Computed values

- Ag2TeO4 (Fddd): MACE-MPA-0 (machine-learned potential) (remark: doubtful: it relaxed to a cell whose proportions differ from the given one's by over 8%; without LO-TO splitting) highest Γ-point phonon frequency 700 cm^-1
- D022 tantalum trialuminide, +0.75% shear deformation between [100] and [001]: LDA N(E) within ~0.2 eV of E$_{F}$ 0.162 states/eV per atom, average band velocity magnitude at E$_{F}$ 3.270 10⁵ m/s, total energy per atom referenced to zero strain 0.302 meV atom⁻¹, shear stress component 0.849 GPa
- GeBi$_{4}$Te$_{7}$ (P$\bar{3}$m1, No. 164): M06 calculated E$_{g}$ (direct) 1.646 eV [experiment: band gap = 0.21 eV (powder, temperature dependence of resistivity in the intrinsic region)]
- La$_{2}$YGa (P4/mmm, No. 123): HSE06 calculated bandgap 0.0 eV
- 2H-SiC (P63mc), +1.5% biaxial strain in the (11-20) plane, other dimensions held: PET-OMAD-S (machine-learned potential) total energy per atom referenced to zero strain 7.852 meV atom⁻¹, mean in-plane stress σ$_{∥}$ (positive = tensile) 7.882 GPa
- MgHgC$_{4}$N$_{4}$S$_{4}$ (I$\bar{4}$, No. 82): r2SCAN+rVV10+SOC (remark: doubtful: it relaxed to a cell whose proportions differ from the given one's by over 8%) average volume per atom 19 A^3/atom
- ordered In0.25Ga0.25Al0.5P0.5Sb0.5 (P2), +1.2% (001) biaxial strain: r2SCAN total energy per atom referenced to zero strain 2.290 meV atom⁻¹, mean in-plane stress σ$_{∥}$ (positive = tensile) 1.163 GPa
- Mo$_{2}$RuNi (Cmmm, No. 65): HSE06 calculated bandgap 0.0 eV
- NiPtAg2O4 (P2/m), -3% uniaxial strain along [010]: PET-OMat-S (machine-learned potential) average volume per atom 13 A^3/atom
- YGe2 (P6/mmm): MS2 average volume per atom 21 A^3/atom
- ScHfRuNi (F-43m): r2SCAN N(E) within ~0.2 eV of E$_{F}$ 0.654 states/eV per atom, average band velocity magnitude at E$_{F}$ 4.630 10⁵ m/s, Drude ħω_p (rms average over x, y and z) 5.204 eV, direction-averaged ρλ 9.509 10⁻¹⁶ Ω m²
- Ir$_{2}$Cu$_{2}$Pd (R$\bar{3}$m, No. 166): LDA (remark: without LO-TO splitting) highest Γ-point phonon frequency 264 cm^-1
- BeZnTe$_{2}$ (Pmn2$_{1}$, No. 31), uniaxially strained by +1.2% along [001]: r2SCAN average volume per atom 26 A^3/atom
- NaGaSe$_{2}$ (I$\bar{4}$2d, No. 122): r2SCAN average volume per atom 26 A^3/atom
- CrPt$_{4}$Pd (Pmmm, No. 47): r2SCAN unit-cell parameter a 2.780 Å, b 3.873 Å, unit cell dimension c 8.327 Å, density 17.39 g/cm^3, average distance from each atom to its closest neighbor 2.723 Å, average nearest-neighbor distance around Cr (CN = 12) 2.742 Å
- ZnCdTe2 (P-4m2): AM05 calculated bandgap 0.8 eV
- ZnAl$_{2}$B$_{6}$ (P6/mmm, No. 191): HSE06 incompressibility 195 GPa
- GaNiSrGe2 (I4mm), at the lattice parameters of SrNiSnGe2: PBEsol N(E) within ~0.2 eV of E$_{F}$ 0.350 states/eV per atom, Drude ħω_p (rms average over x, y and z) 4.061 eV, basal-plane Drude plasma energy ħω_p 3.818 eV, Drude ħω_p (c-axis component) 4.509 eV, direction-averaged ρλ 20.28 10⁻¹⁶ Ω m², basal-plane ρλ 22.72 10⁻¹⁶ Ω m²
- V$_{2}$In (I4/mmm, No. 139), uniaxially strained by +3% along [001]: r2SCAN basal-plane resistivity due to electron-phonon scattering at 300 K 12.34 μΩ·cm, phonon contribution to the c-axis resistivity at 300 K 86.02 μΩ·cm, electron-phonon mass enhancement parameter λ 0.285, electronic mean free path at T = 300 K 7.263 nm
- ZrTi$_{2}$CuGa$_{2}$ (I4/mmm, No. 139): MACE-MPA-0 (machine-learned potential) average volume per atom 16 A^3/atom
- Ga4BAs5 (I-4m2), +2% uniaxial strain along [100]: GFN1-xTB (tight binding) total energy per atom referenced to zero strain 2.507 meV atom⁻¹, uniaxial stress σ (positive in tension) 1.829 GPa
- triiron aluminide (Fm$\bar{3}$m, No. 225), +1% equibiaxial strain in (001): WC calculated bandgap 0.0 eV [experiment: unstrained Fe3Al (Fm-3m): band gap = 0 eV (metallic, no gap)]
- Sn$_{5}$Ge$_{2}$Si$_{3}$ (R3m, No. 160), under 3 GPa: PET-MAD-S 1.6 (machine-learned potential) lowest zone-center optical phonon frequency (negative if imaginary) 26.66 cm^-1
- Ta2WGe6 (C222): r2SCAN N(E) within ~0.2 eV of E$_{F}$ 0.256 states/eV per atom